Benchmark for SrHgGeSe4 (Ama2)

Volume: calculated: r²SCAN+rVV10 27.77 Å³/atom; DFT-r2SCAN 28.54 Å³/atom; r²SCAN+D3(BJ) 27.84 Å³/atom; PET-OMat-S (machine-learned potential) 29.39 Å³/atom; DFT-PBEsol 27.34 Å³/atom; PET-OMAD-S+D3(BJ) (machine-learned potential) 25.76 Å³/atom | measured: 27.61 Å³/atom (293 K, diffraction)
Density: calculated: DFT-r2SCAN 5.624 g/cm³; r²SCAN+rVV10 5.78 g/cm³ | measured: 5.814 g/cm³ (orthorhombic, 153 K, calculated from the unit cell)
Band gap: calculated: GLLB-SC 2.27 eV; HLE17 1.72 eV; DFT (LDA) 1.13 eV; DFT-r2SCAN 1.53 eV; DFT-HSE06 2.06 eV; G0W0 with spin-orbit coupling 2.30 eV; HLE16 1.87 eV; DD-RSH-CAM 2.38 eV; DFT-PBEsol 1.10 eV; r²SCAN+D3(BJ) 1.48 eV; r²SCAN0 2.99 eV; r²SCAN+rVV10 1.43 eV | measured: 2.42 eV (powder)